Calculated properties

DFT-PBEsol predicts that Na3MnCPO7 (P21/m, #11) (+0.8% strain applied along the [010] axis) has a cell length a of 5.139 Å, a b of 6.791 Å, a unit cell dimension c of 8.961 Å, a density of 2.962 g cm⁻³, a mean NN distance of 1.695 Å and a distance from manganese to the closest atom in its first coordination shell of 2.068 Å. In experiments on Na3MnCPO7 (P21/m), a = 8.986, b = 6.736, c = 5.16 Å (300 K, powder X-ray diffraction, on the paper's own axes). In experiments on unstrained Na3MnCPO7 (sidorenkite, P21/m), the density is 2.9 g/cm³.
DFT-PBE predicts that ordered AlSb0.25P0.75 (P-43m, #215) has a computed E_gap of 0.6 eV.
DFT (LDA) predicts that BN (P63/mmc, #194) has a volume of 9 Å3/atom. Experimentally, BN (P63/mmc) has a volume of 9.04 Å³/atom (diffraction).
HSE06@PBE gives ordered CsSnBr1.5I1.5 (Pmmm, #47) (biaxially strained by +0.75% in the (001) plane) a computed Eg (direct) of 1.022 eV. In the lab, unstrained CsSnBr1.5I1.5 (alloy, Pm-3m) shows a band gap of 1.56 eV (diffuse reflectance).
DFT-PBE gives MgGeN2 (P21/c, #14) (biaxially strained by -2% in the (010) plane) a harmonic mean of the directional hole effective masses of 0.813 m_e, an E_strain of 5.583 meV/atom and an average of the two in-plane principal stresses (tension taken as positive) of -3.363 GPa.
DFT-PBEsol predicts that V4Hf2C5 (R-3m, #166) (same cell size and shape as Al4Hf2C5) has a mean NN distance of 2.068 Å and a V-site bond length averaged over the 4 nearest neighbours of 2.007 Å.
DFT (r2SCAN) predicts that GaAl2AsSb2 (P3m1, #156) (biaxially strained by -0.75% in the (0001) plane) has a volume of 27 Å3/atom.
DFT (r2SCAN) predicts that Nb2W3 (Fmmm, #69) has a formation energy from the elements of 0.0 eV atom⁻¹.